With HSE, we obtain for orthorhombic Mg4S6Th [No. 63] a calculated band gap of 2.41 eV.
With HSE, we obtain for La2Sc2TeSe5 [Amm2] a calculated band gap of 0.64 eV.
Calculations on GaGe2SbTe6 [R3] with HSE yield a calculated band gap of 0.73 eV.
With DD-r2SCANH with spin-orbit coupling, we obtain for hexagonal B2Mo3S9 [No. 189] a calculated band gap of 1.84 eV.
With r2SCAN+rVV10, we obtain for trigonal Pt3Te4 [No. 164] a calculated band gap of 0.00 eV. In the lab, Pt3Te4 (trigonal layered mitrofanovite, R-3m) shows a band gap of 0 eV (metallic, no gap).
Calculations on monoclinic Ga2O7Pt2 [No. 10] with HSE yield a calculated band gap of 2.26 eV.
With HSE, we obtain for LaAsSe [Pnma] a calculated band gap of 0.94 eV.
With an optimally tuned hybrid, we obtain for ScAl3N4 [Pmn21] a calculated band gap of 5.60 eV.